Calculated properties

formula, space group, case, theory, remark, result, observed
alpha-WB, I41/amd, -, DFT-r2SCAN, -, volume 10 Å³ per atom, volume 10.27 Å³/atom (diffraction)
Ba2LaNbO6, C2/m, -, DSH, -, theoretical widest gap near the Fermi level 5.763 eV; theoretical gap between filled and empty levels 5.763 eV, -
TlMnAlF6, "P312, No. 149", "point defect O_i×, supercell size: 27 atoms", PBEsol+DMFT, -, largest lasting moment of a d shell in the paramagnet 4.915 μB; largest instantaneous moment of a d shell 4.923 μB, -
Pd2Pt5Au3Ag, "Cm, No. 8", -, DFT-r2SCAN, -, energy of formation 0.0 eV per atom, -
TiCo3, R-3m, "(0001) surface, 6.1 Å film", DFT-r2SCAN, doubtful, theoretical band gap 0.0 eV, -
(110) Ag2Cu7 surface, "I4/mmm, No. 139", 3.9 Å thick, DFT-HSE06, -, work function 4.6 eV, -
Al8PAs5Sb2, "Pm, No. 6", "point defect As_Al× (site 2 of 8), supercell size: 48 atoms", DFT-HSE06, -, theoretical widest gap near the Fermi level 0.848 eV; theoretical gap between filled and empty levels 0.848 eV, -
Ga7AlP7As, "Cm, No. 8", -, DFT-HSE06, -, theoretical widest gap near the Fermi level 2.176 eV; theoretical gap between filled and empty levels 2.176 eV, -
Ag2MnF5, "C2/c, No. 15", -, DFT (LDA), doubtful, theoretical widest gap near the Fermi level 0.682 eV, -
BaNi4O8, R-3m, "Mg substituting for Ni (site 2 of 2), 1 in 8", DFT-r2SCAN, -, lattice constant a 5.639 Å; lattice constant c 18.79 Å; mean distance from the doped site to its 6 nearest neighbours 1.998 Å; change in volume per atom -2.128 %, -
CoRh3As4P4, "P1, No. 1", -, r2SCAN0, -, median energy of the optical transitions 4.507 eV, -
Mg6Ir2Rh, -, "(0001) film, thickness ≈ 8 Å, indices referred to the ordered cell, Ag substituted for the outermost Mg", DFT-PBEsol, -, work function 4.3 eV, -
TaPd2, "I4/mmm, No. 139", -, DFT-PBEsol, -, lowest optical phonon at the zone centre (negative if imaginary) 128.6 cm⁻¹, -
Sc2VAlO6, "R3, No. 146", "point defect N_O (site 2 of 2), 16.7% N-doped", r2SCAN-L, -, net spin moment of the cell 1 μB; largest spin moment on one atom 0.975 μB, -
Au2Ag3, "C2/m, No. 12", -, DFT-r2SCAN, -, volume 17 Å³ per atom, -
MgRh4Zn3, R-3m, "(11-20) surface, 4.2 Å film", N12, doubtful: it includes the strain energy of another functional's geometry, surface energy 1.8 J/m², -
Sr2CuGe2O7, P-421m, "(100) surface, 4.1 Å film", DFT-PBEsol, -, surface energy 0.8 J/m², -
(110) InSnI3 surface, "C2/m, No. 12", 17.2 Å thick, DFT-PBEsol, -, theoretical band gap 1.4 eV, -
(010) SnSi6C surface, "Cm, No. 8", 7.3 Å thick, DFT-HSE06, -, theoretical smallest direct gap 0.600 eV, -
Tl2MnSiSe4, "I-42m, No. 121", -, r2SCAN+rVV10, not the ground state, hole mass (harmonic mean over directions) 0.763 m_e; largest spin moment on one atom 4.481 μB, -
Ru3PtAl4, "R-3m, No. 166", -, DFT-r2SCAN, -, lattice constant a 4.228 Å; lattice constant c 20.74 Å, -
(11-20) AuCoO2 surface, "R-3m, No. 166", 10.0 Å thick, DFT-r2SCAN, -, surface energy 1.4 J/m², -
Ga5Al3As2Sb6, "Pm, No. 6", -, DFT-HSE06, -, theoretical widest gap near the Fermi level 0.582 eV; theoretical gap between filled and empty levels 0.582 eV, -
Zr2PdAl3, R-3m, "Hf substituting for Zr, 1 in 8", DFT-HSE06, -, substitution energy 0.2 eV, -